Calculations on the (100) surface of Ni2Ge3O8 (space group C2/m) (4.7 Å film) with hybrid DFT (HSE06) yield a net spin moment of 0.3 Bohr magnetons per atom.
Calculations on a (001)-oriented film of V$_{2}$Cu$_{3}$O$_{8}$ (about 12 Å thick, with sulfur in place of the outermost oxygen) with hybrid DFT (HSE06) (remark: doubtful) yield a net spin moment of 0.1 Bohr magnetons per atom.
Calculations on the (110) surface of ScTa4Fe5 (space group P4/mmm) (6.4 Å film) with DFT (PBEsol) yield a net spin moment of 0.0 Bohr magnetons per atom.
With WC, we obtain for ZnRh$_{5}$Fe$_{4}$ (space group P4/mmm) a net spin moment of 1.7 Bohr magnetons per atom.
Calculations on CrB-type MnB with DFT (r2SCAN) yield a net spin moment of 1.0 Bohr magnetons per atom. In the lab, it shows a saturation moment per atom of 0.77 μB (10 K, vibrating-sample magnetometry).
Calculations on CuNpRbS$_{3}$ (space group Cmcm) with DFT-LDA yield a net spin moment of 0.5 Bohr magnetons per atom.
With HISS, we obtain for the (100) surface of BaCoO3 (space group Cmcm) (8.5 Å film) a net spin moment of 0.6 Bohr magnetons per atom.
With PBEsol+SOC, we obtain for Pd$_{5}$V (space group Cmmm) a net spin moment of 0.1 Bohr magnetons per atom.